At the DFT-PBEsol level, HfZrO2Se2 [Pmm2] (at 8 GPa) shows a calculated lowest direct band-gap energy E_dir of 0.703 eV.

At the rVV10 level, 1T-TaS2 shows a formation enthalpy of -1.13 eV per atom. When TaS2 (P63/mmc) is measured, the formation enthalpy is -354 kJ/mol (powder, Kubaschewski's thermochemical tables).

At the PET-MAD-S 1.6 (machine-learned potential) level, Sn2PdNiO8 [Imm2] shows a volume per atom of 10.9 Å^3/atom.

According to TM, MoWN2 [P-6m2] has a formation enthalpy of -0.29 eV per atom.